Computed values

PBEsol gives Na2YCuI5Br (P1) a frequency of the lowest Γ-point optical mode (negative values denote imaginary frequencies) of 28.29 cm⁻¹, a direction-averaged optical dielectric constant of 4.074 and a n$_{avg}$ (long-wavelength limit, mean over directions) of 2.018. HSE12 gives ZrTiMo2S8 (Cm) (remark: doubtful: it includes the strain energy of another functional's geometry) an enthalpy of mixing ΔH$_{mix}$ from the Pm end members TiMoS$_{4}$ and ZrMoS$_{4}$ of 7.121 meV per atom. r2SCAN+SOC gives Ag2Te2S (C2/m) an enthalpy of formation of 0.0 eV atom⁻¹. PBEsol predicts that AuAlS$_{2}$ (No. 194) has a hole effective mass (harmonic mean over directions) of 0.608 m_e, an arithmetic mean of the Voigt and Reuss shear moduli of 31.32 GPa, a Hill Young's modulus E$_{H}$ of 83.81 GPa, a stiffness matrix element C11 of 112.9 GPa and a stiffness matrix element C12 of 39.63 GPa. EAM (force field) predicts that NiAuCu2 (R3m) has a frequency of the lowest Γ-point optical mode (negative values denote imaginary frequencies) of 51.79 cm⁻¹. HSE06 gives Cu$_{2}$HgBrCl$_{2}$I (No. 1) (remark: without LO-TO splitting) a maximum zone-center phonon frequency (no LO-TO splitting) of 215 cm⁻¹. PET-MAD-S 1.6 (machine-learned potential) gives HgZn3Se3Te (P3m1) a frequency of the lowest Γ-point optical mode (negative values denote imaginary frequencies) of 26.46 cm⁻¹, an average lattice thermal conductivity at 300 K of 2.482 W/m-K, a κ$_{L}$ (⊥ c, 300 K) of 3.118 W/m-K, a κ$_{L}$ along the c axis at 300 K of 1.209 W/m-K and a direction-averaged lattice contribution to the thermal conductivity at 300 K with every element isotopically pure of 2.548 W/m-K. PBEsol predicts that Ga$_{3}$AlSeTe$_{2}$S$_{3}$ (No. 8) has a near-Fermi-level density of states (DOS, window half-width ≈ 0.4 eV) of 0.081 states/eV per atom and an enthalpy of mixing ΔH$_{mix}$ from the Cm end members Ga$_{3}$AlSeTe$_{5}$ and Ga$_{3}$AlSeS$_{5}$ of 39.57 meV per atom. HSE06 predicts that AgCu2PS4 (Pmn21) (+2.4% uniaxial strain along [010]) has a calculated E$_{gap}$ of 2.4 eV. rigid-ion Morse (force field) predicts that Ba$_{4}$SiGe$_{3}$O$_{12}$ (No. 1) has a polycrystalline shear wave velocity of 1.945 km s⁻¹ and a Debye temperature Θ$_{D}$ from the average sound velocity of 249.3 K. PBEsol+SOC gives ThOsH$_{6}$ (No. 166) an arithmetic mean of the Voigt and Reuss shear moduli of 64.15 GPa, a Hill Young's modulus E$_{H}$ of 161.1 GPa, a stiffness matrix element C11 of 232.6 GPa, a stiffness matrix element C12 of 68.11 GPa and a stiffness matrix element C13 of 64.25 GPa. DSH predicts that Al$_{2}$Ga$_{2}$SbAs$_{3}$ (No. 25) has a calculated direct gap E$_{g}$,dir of 1.474 eV. HSE06+D3(BJ) predicts that TiPt$_{2}$S$_{2}$Se$_{4}$ (No. 12) has a frequency of the lowest Γ-point optical mode (negative values denote imaginary frequencies) of -113.2 cm⁻¹. r2SCAN gives KNa$_{2}$LaI$_{6}$ (No. 146) (+1% (0001) biaxial strain) (remark: without LO-TO splitting) a maximum zone-center phonon frequency (no LO-TO splitting) of 147 cm⁻¹. HSE06 gives MoAu$_{2}$Cu (No. 99) a calculated E$_{gap}$ of 0.0 eV. r2SCAN gives IrSbS (No. 29) an atomic volume of 19 Å³/atom. When it is measured, the volume is 18.23 Å³/atom (diffraction).